formula, space group, lab value, method, result
alpha-ferric oxide, R-3c, "a = 5.036, c = 13.749 Å (α, hematite)", PBE+U, lattice constant a 5.096 Å; lattice constant c 13.940 Å
beta-selenium tetrachloride, -, -, MS2, lattice constant a 17.291 Å; lattice constant b 10.120 Å; lattice constant c 15.684 Å; cell angle β 116.49 degrees
cotunnite-type barium hydride, -, "a = 6.792, b = 4.168, c = 7.858 Å (diffraction, on the paper's own axes)", GGA-PBEsol, lattice constant a 6.639 Å; lattice constant b 4.113 Å; lattice constant c 7.709 Å
yttrium nickel borocarbide (YNi2B2C), I4/mmm, "a = 3.528, c = 10.546 Å (polycrystal, X-ray diffraction)", LAK, lattice constant a 3.547 Å; lattice constant c 10.569 Å
SmAlO3, Pnma, "a = 5.29, b = 7.474, c = 5.291 Å (diffraction, on the paper's own axes)", rev-vdW-DF2, lattice constant a 5.313 Å; lattice constant b 7.495 Å; lattice constant c 5.298 Å
alpha-magnesium hydride, -, "a = 4.517, c = 3.021 Å (rutile, 298 K)", AM05, lattice constant a 4.503 Å; lattice constant c 3.016 Å
L12 YbIn3, -, a = 4.611 Å (diffraction), RPBE, lattice constant a 4.745 Å
Ba3V4O13, C2/c, "a = 16.107, b = 8.949, c = 10.171 Å (powder XRD, on the paper's own axes)", r2SCAN0, lattice constant a 15.878 Å; lattice constant b 8.859 Å; lattice constant c 10.205 Å; cell angle β 111.55 degrees
Tl2Hg3Se4, C2/c, -, r2SCAN+D3, lattice constant a 12.062 Å; lattice constant b 6.965 Å; lattice constant c 13.364 Å; cell angle β 116.10 degrees
layered LiVO2, R-3m, "a = 2.83, c = 14.87 Å (O3)", GGA-PBE, lattice constant a 2.865 Å; lattice constant c 14.888 Å
β-ferrous sulfate, -, "a = 8.704, b = 6.801, c = 4.787 Å (293 K, diffraction, on the paper's own axes)", revPBE, lattice constant a 8.861 Å; lattice constant b 7.056 Å; lattice constant c 4.948 Å
Sc5Ga3, P6_3/mcm, "a = 8.067, c = 6.036 Å (Si3Mn5 type)", r2SCAN+rVV10, lattice constant a 8.058 Å; lattice constant c 5.916 Å